- Ga2Al2AsP2Sb (#6): PET-MAD-S 1.6 (machine-learned potential) formation energy from the elements -0.44 eV per atom
- cubic BaTiO3 (Pm-3m): DFT-r2SCAN a 3.994 Å, crystal density 6.077 g/cm^3, average nearest-neighbor distance ⟨d_NN⟩ 2.162 Å, mean separation ⟨d⟩ between barium and its 12 closest neighbors 2.824 Å [expt.: a = 4.012 Å (perovskite), density 6.017 g/cm³ (cubic, above 393 K)]
- ordered Ta0.25Nb0.75N (#25): MACE-MPA-0 (machine-learned potential) volume 10.9 Å3/atom
- MgSiS3, 2D sheet, two layers, parallel, S over S: DFT (LDA) (remark: doubtful) work function φ 5.19 eV
- bcc Fe (Im-3m): SevenNet-0 (machine-learned potential) volume 11.5 Å3/atom [expt.: volume 11.84 Å³/atom (diffraction)]
- In3NAs2 (#44): DFT (LDA) formation energy from the elements -0.10 eV per atom
- ZrSnSe4 (#10): PBE+D3(BJ) crystal density 5.780 g/cm^3, average nearest-neighbor distance ⟨d_NN⟩ 2.698 Å, a 5.972 Å, unit-cell parameter b 3.773 Å, c-axis length 6.708 Å, conventional unit-cell parameter β 92.19 °
- NiAgCu2 (#139): DFT-PBEsol density of states N(E) averaged over approximately E_F ± 0.4 eV 0.551 states/eV per atom